Simulation summary

Task: estimate the hybrid DFT (HSE06) result for AlGeSe [P6₃mc, hexagonal].
Answer: calculated least direct gap 1.43 eV

Task: estimate the DFT (r2SCAN) result for YMg2Si2 [P42/mnm].
Answer: density 3.12 g/cm³, energy above competing phases 122 meV/atom, cohesive energy 3.74 eV/atom and states at Fermi level 0.37 per eV per atom

Task: estimate the hybrid DFT (HSE06) result for FeK₂Se₂ [Ibam, orthorhombic].
Answer: largest atomic moment 3.49 μB, magnetisation 0.00 T and lead of parallel spins over the best other order -1 meV per magnetic atom

Q: What does r²SCAN+D4 give for HfMoO4(SeO3) [P1]?
A: The magnetic moment is 0.0 μB per atom.

Q: What does optB86b-vdW give for anhydrite-type ClNaO₄?
A: The calculated band gap is 5.6 eV.

Q: What does DFT (r2SCAN) give for C₄Sc₃V [Immm, orthorhombic]?
A: The density is 4.18 g/cm³ and the states at Fermi level is 0.33 per eV per atom.

Task: estimate the DFT (r2SCAN) result for fluorite NpO₂.
Answer: density 11.17 g/cm³ and cohesive energy 7.04 eV/atom
As measured, it has a density of 11.11 g/cm³ (cubic).

Task: estimate the r²SCAN+rVV10 result for NaSmB4O8 [P21212] (remark: 4f moments left out).
Answer: magnetic moment 0.0 μB per atom

Q: What does DFT (r2SCAN) give for O₃PbV [P4mm, tetragonal]?
A: The calculated band gap is 1.1 eV.

Q: What does DFT (r2SCAN) give for Be3P2 [P-4m2]?
A: The calculated band gap is 0.8 eV.

Task: estimate the hybrid DFT (HSE06) result for MnAlSb2O6 [P1].
Answer: calculated least direct gap 2.55 eV

Task: estimate the DFT (r2SCAN) result for FeCo4Al3 [Im-3m].
Answer: density 6.85 g/cm³, energy above competing phases 35 meV/atom, cohesive energy 4.72 eV/atom and states at Fermi level 0.37 per eV per atom

Task: estimate the DFT (r2SCAN) result for Ca₆O₂₄Sb₃Y₇ [P-1, triclinic].
Answer: magnetic moment 0.0 μB per atom

Q: What does DFT (r2SCAN) give for SrBe2N2 [I4/mcm]?
A: The electronic permittivity by r2SCAN is 4.66.

Task: estimate the DFT (r2SCAN) result for AsKNiO₄ [R-3, rhombohedral].
Answer: formation energy -1.6 eV per atom

Task: estimate the DFT (r2SCAN) result for GeLi₂O₅V [P4/nmm, tetragonal] (remark: the magnetic order is undecided).
Answer: magnetic moment 0.0 μB per atom

Q: What does hybrid DFT (HSE06) give for BrClPt [P2₁, monoclinic]?
A: The calculated least direct gap is 2.45 eV.

Task: estimate the DFT (r2SCAN) result for P₂Pd₂Rb [I4/mmm, tetragonal].
Answer: magnetic moment 0.0 μB per atom

Q: What does DFT (r2SCAN) give for NaLu2HF6 [C2/m]?
A: The volume is 12 Å³ per atom.

Q: What does DFT (r2SCAN) give for La₃P₂Pd₃Sb [Cmcm, orthorhombic]?
A: The magnetic moment is 0.0 μB per atom.

Q: What does r²SCAN+rVV10 give for MgSe₄Y₂ spinel?
A: The magnetic moment is 0.0 μB per atom.

Task: estimate the r²SCAN+rVV10 result for FePS₄ [P-42m, tetragonal].
Answer: volume 22 Å³ per atom

Q: What does hybrid DFT (HSE06) give for LiMgO₄V [I-4, tetragonal]?
A: The calculated least direct gap is 5.58 eV.
As measured, LiMgO4V (Cmcm) has a band gap of 3.43 eV (powder, UV-Vis diffuse reflectance).

Task: estimate the r²SCAN+rVV10 result for F₆Hg₃RuS₂ [P-3m1, trigonal].
Answer: formation energy -1.4 eV per atom

Q: What does DFT (r2SCAN) give for Ti2Nb2Sn [R-3m]?
A: The shear modulus is 48 GPa and the Young's modulus is 129 GPa.

Q: What does DD-RSH-CAM with spin-orbit coupling give for AlCl₆InSn [Pna2₁, orthorhombic]?
A: The calculated excess of the least direct gap over the band gap by DD-RSH-CAM is 0.01 eV.

Q: What does DFT (r2SCAN) give for suredaite (PbS₃Sn)?
A: The energy given off on taking up O2 is 4.08 eV per molecule and the mass that the first step takes up as O2 is 22.7 %.

Q: What does r²SCAN0 give for ordered Rb₀.₂₅Li₀.₇₅F [P-62c, hexagonal]?
A: The formation energy is -3.1 eV per atom.

Q: What does PET-MAD, harmonic (on a structure that the potential relaxed and DFT didn't) give for AgAlAsCl₇ [P6₃mc, hexagonal]?
A: The lowest optical phonon at Γ (negative if imaginary) by a learned potential is -39 cm⁻¹, the highest phonon at Γ without the LO shift by a learned potential is 558 cm⁻¹, the lowest phonon among the waves that double the cell (negative if imaginary) by a learned potential is -39 cm⁻¹, the most imaginary phonon (negative, or 0 if there is none) by a learned potential is -39 cm⁻¹ and the top of the phonon spectrum by a learned potential is 558 cm⁻¹.

Task: estimate the DFT (r2SCAN) result for GeNiPd [P-62m, hexagonal].
Answer: magnetic moment 0.0 μB per atom

Task: estimate the DD-r²SCANH with spin-orbit coupling result for Na₂Zn(SeO₄)₂·2H₂O [P-1, triclinic].
Answer: calculated band gap 7.8 eV

Q: What does PBEsol, harmonic give for KS₃Ta [Cc, monoclinic] (element: K)?
A: The root-mean-square displacement of K along one axis at 298 K by PBEsol is 0.212 Å.